Computed values

When B1 NbC is calculated with DFT-LDA, the volume is 11.0 Å³/atom. In the lab, it shows a volume of 11.16 Å³/atom (diffraction). We ran DD-RSH-CAM on AlBN2 (Pmn2_1) and found that its computed band gap is 6.51 eV.